Ba1 Hf2 O6 Sr1 in Fm3̄m
functional: vdW-DF-cx
computed smallest direct gap: 3.615 eV

Br1 I1 O2 Sb2 in P4mm
functional: r2SCAN+D3(BJ)
computed smallest direct gap: 1.928 eV

C1 Hg1 S1 Si1 in P3m1
functional: HSE06@PBE
remark: doubtful: the step to a band edge, which was taken from another method's bands, may not hold here
computed smallest direct gap: 1.207 eV

Cd2ZnSTe2 in Imm2, +1% biaxial strain in the (001) plane
functional: HSE06@PBE
computed smallest direct gap: 1.549 eV

Ce1 Li8 O6 in R3̄
functional: hybrid DFT (HSE06)
computed smallest direct gap: 4.671 eV

C6 Si5 Sn1 in P3m1, (101̄0) biaxial strain, ε = -0.75%
functional: HSE06@PBE
computed smallest direct gap: 3.543 eV

BiSb5Se9, sheet, +2.4% uniaxial strain in its plane, at right angles to a shortest lattice vector, other dimensions held
functional: HSE06@PBE
computed smallest direct gap: 1.224 eV

ZnF₂ (zinc fluoride) in Fm3̄m
functional: hybrid DFT (HSE06)
computed smallest direct gap: 6.545 eV
measured: ZnF2 (P42/mnm): band gap = 7.0 eV

PbSnTe2 in R-3m
functional: hybrid DFT (HSE06)
computed smallest direct gap: 0.512 eV

2H-WSSe
functional: rSCAN
computed smallest direct gap: 1.827 eV
measured: WSSe (alloy, P63/mmc): optical gap = 1.77 eV (1 layer, micro-photoluminescence peak)

TiO₂ (titanium dioxide) in P4₂/mnm, lattice parameters set to GeO₂ values
functional: GW (G₀W₀@PBE)
computed smallest direct gap: 3.374 eV
measured: unstrained TiO2 (rutile, P42/mnm): smallest direct gap = 3.2 eV

Pb2HfTiO6 in I4mm
functional: hybrid DFT (HSE06)
computed smallest direct gap: 3.799 eV

Al4PSb3 in P-4m2, +4.5% shear strain between [001] and [110]
functional: optB88-vdW
computed smallest direct gap: 0.801 eV

w-boron nitride in P6₃mc
functional: GW (G₀W₀@PBEsol)
computed smallest direct gap: 10.25 eV
measured: BN (hexagonal (h-BN), P63/mmc): smallest direct gap = 6.45 eV (film, doped, 300 K, photocurrent excitation spectroscopy)

Ge1 O4 Si1 in Cmmm
functional: hybrid DFT (HSE06)
computed smallest direct gap: 5.125 eV

S6 Ti2 Zr1 in P3̄m1
functional: r2SCAN+D3(BJ)
computed smallest direct gap: 0.629 eV

Ge1 Se1 Sn1 Te1 in R3m
functional: DFT-PBEsol
computed smallest direct gap: 0.327 eV

ZnSiO₃ (zinc metasilicate) in Ibam, uniaxially strained by +2.4% along [001]
functional: DFT-PBEsol
computed smallest direct gap: 3.412 eV

Ga1 In1 O6 Sc2 in R3, (0001) biaxial strain, ε = +1.5%
functional: hybrid DFT (HSE06)
computed smallest direct gap: 4.506 eV

Al1 Ga1 In1 N3 in P3m1, uniaxially strained by -2.4% along [0001]
functional: DFT-PBEsol
computed smallest direct gap: 0.950 eV

GaAlN2 in P3m1, +1% uniaxial strain along [1-100]
functional: WC
computed smallest direct gap: 2.728 eV

La2Si3N4O3 in P-421m
functional: DFT-PBE
computed smallest direct gap: 3.125 eV

Mg3 O4 Zn1 in R3̄m
functional: PW91
computed smallest direct gap: 3.415 eV

MoSe2, sheet, on the lattice of MoS2
functional: hybrid DFT (HSE06)
computed smallest direct gap: 2.458 eV

SnZnO2 in P4mm
functional: HSE06+D3(BJ)-ATM
computed smallest direct gap: 2.646 eV

tetragonal rutile tin dioxide
functional: DFT-PBE
computed smallest direct gap: 0.632 eV
measured: band gap = 3.8 eV (rutile, powder, UV-vis-NIR diffuse reflectance)

Ba6 Ge1 N2 Te1 in P6̄m2
functional: hybrid DFT (HSE06)
computed smallest direct gap: 0.769 eV

Al1 As4 Ga3 in P3m1
functional: PBE0
computed smallest direct gap: 2.018 eV
measured: Ga0.75Al0.25As (alloy, F-43m): band gap = 1.81 eV (film, 300 K, direct, reflectivity)

2H beta-gallium selenide
functional: hybrid DFT (HSE06)
computed smallest direct gap: 1.756 eV
measured: smallest direct gap = 1.97 eV (powder, diffuse reflectance)

Mo2S3Se, sheet, +1.2% biaxial strain in its plane
functional: DFT-PBEsol
computed smallest direct gap: 1.608 eV

beta-TaNO, uniaxially strained by -0.75% along [100]
functional: HSE06@PBE
computed smallest direct gap: 3.467 eV
measured: unstrained TaNO (P21/c): smallest direct gap = 2.67 eV (powder, optical)

scheelite lutetium niobate in I4₁/a, at p = 5 GPa
functional: DFT-PBEsol
computed smallest direct gap: 3.804 eV